How well do first-principles methods describe CaCu5-type LaCo5 (P6/mmm)?

### Density
| source | value | notes |
|---|---|---|
| measured | 8.03 g/cm³ | approximate |
| DFT (PBEsol) | 8.72 g/cm³ | calculated |
| DFT (PBE) | 8.285 g/cm³ | calculated |
| revTPSS | 8.62 g/cm³ | calculated |
| DFT (r2SCAN) | 8.18 g/cm³ | calculated |

### Lattice constant a
| source | value | notes |
|---|---|---|
| measured | 5.108 Å | degassed, hydrogen removed |
| measured | 5.12 Å | - |
| measured | 5.109 Å | diffraction |
| DFT (r2SCAN) | 5.137 Å | calculated |
| DFT (PBEsol) | 4.928 Å | calculated |
| DFT (PBE) | 5.036 Å | calculated |

### Net moment
| source | value | notes |
|---|---|---|
| measured | 1.18 μB | saturation moment per atom, CaCu5 type |
| SCAN | 1.248 μB/atom | calculated |
| DFT (PBE) | 1.148 μB/atom | calculated |
| RPBE | 1.196 μB/atom | calculated |
| rev-vdW-DF2 | 1.109 μB/atom | calculated |
| LAK | 1.273 μB/atom | calculated |
| PW91 | 1.171 μB/atom | calculated |
| DFT (r2SCAN) | 1.308 μB/atom | calculated |
| AM05 | 1.117 μB/atom | calculated |
| DFT (LDA) | 1.087 μB/atom | calculated |
| vdW-DF-C09 | 1.085 μB/atom | calculated |
| LDA (VWN) | 1.099 μB/atom | calculated |
| vdW-DF2 | 1.135 μB/atom | calculated |
| r²SCAN+rVV10 | 1.288 μB/atom | calculated |
| DFT (PBEsol) | 1.125 μB/atom | calculated |

### Bulk modulus
| source | value | notes |
|---|---|---|
| measured | 104 GPa | hexagonal CaCu5-type, powder, 300 K, angle-dispersive synchrotron x-ray diffraction in diamond anvil cell |
| DFT (r2SCAN) | 125 GPa | calculated |

### Volume
| source | value | notes |
|---|---|---|
| measured | 14.96 Å³/atom | diffraction |
| SevenNet-0 (machine-learned potential) | 14.53 Å³/atom | calculated |
| CHGNet 0.3.0 (machine-learned potential) | 14.5 Å³/atom | calculated |
| PET-OMat-S (machine-learned potential) | 14.48 Å³/atom | calculated |
| DFT (PBE) | 14.5 Å³/atom | calculated |
| rSCAN | 14.56 Å³/atom | calculated |
| revTPSS | 13.93 Å³/atom | calculated |
| DFT (r2SCAN) | 14.67 Å³/atom | calculated |
| AM05 | 13.7 Å³/atom | calculated |
| RPBE | 14.88 Å³/atom | calculated |
| PW91 | 14.52 Å³/atom | calculated |
| LAK | 15.92 Å³/atom | calculated |
| DFT (PBEsol) | 13.76 Å³/atom | calculated |
| vdW-DF2 | 15.75 Å³/atom | calculated |
| MACE-MPA-0 (machine-learned potential) | 14.59 Å³/atom | calculated |

### Lattice constant c
| source | value | notes |
|---|---|---|
| measured | 3.976 Å | CaCu5 type |
| measured | 3.98 Å | - |
| DFT (PBEsol) | 3.926 Å | calculated |
| DFT (r2SCAN) | 3.84 Å | calculated |
| DFT (PBE) | 3.957 Å | calculated |